LiBO2 (Cmc21) by r2SCAN meta-GGA => V/N 9.5 Å³ per atom; vs experimental value: LiBO2 (P21/c): volume = 9.26 Å³/atom (diffraction)
La3Ni3SiP2 (Cmcm) by DFT (PBE) => V/N 19.8 Å³ per atom
Li2SrCaH6 (P4/mmm) by r2SCAN+rVV10 => V/N 10.1 Å³ per atom
ZrCuSiAs-type LaZnAsO (P4/nmm) by r2SCAN meta-GGA => incompressibility 75 GPa